Compound & Symmetry & Case & Functional & Atomic volume [A^3/atom] & lab value \\
\hline
Ni2Co2Ir & P4/m, #83 & SL with (m, n) = (1, 1) & PBEsol & 11.2 & - \\
ordered Mg0.5Cd0.5Te0.5Se0.5 & P4/mmm, #123 & SL with (m, n) = (3, 3) & PBEsol & 24.1 & - \\
Pd3Pb & Pm-3m & - & r2SCAN & 16.9 & volume = 16.16 Å³/atom (diffraction) \\
Al2ZnV & I-4m2, #119 & - & PET-OMAD-S (machine-learned potential) & 14.1 & - \\
Al4CoFe2 & I4/mmm, #139 & - & r2SCAN & 12.8 & - \\
WCrZn2N4 & P3m1, #156 & SL with (m, n) = (1, 1) & r2SCAN & 10.0 & - \\
ordered Ba0.5Sr0.5AuSi & P-6m2, #187 & SL with (m, n) = (1, 1) & WC & 25.2 & - \\
CrTiLi2Se4 & P2/m, #10 & - & r2SCAN & 18.8 & - \\
LaAgCdP2 & P3m1 & - & PET-OMat-S (machine-learned potential) & 22.7 & - \\
ordered LaTa0.5Nb0.5O4 & Cm, #8 & SL with (m, n) = (1, 1) & PBEsol & 13.5 & - \\
LuBiO4 & C2/c & - & SevenNet-l3i5 (machine-learned potential) & 13.0 & - \\
ordered Sn0.5Ge0.5Se2 & P222_1, #17 & SL with (m, n) = (4, 4) & MACE-MPA-0+D3(BJ) (machine-learned potential) & 27.9 & - \\
AuAgV & Cm, #8 & SL with (m, n) = (1, 1) & PBEsol & 15.7 & - \\
AgCuP2N4 & I-4, #82 & SL with (m, n) = (1, 1) & HSE06 & 10.3 & - \\
La2AgPb & Fm-3m & - & PET-MAD-S 1.6 (machine-learned potential) & 30.4 & - \\
ordered CaAl2Sn0.5Ge0.5 & Cmmm, #65 & - & vdW-DF2 & 23.4 & - \\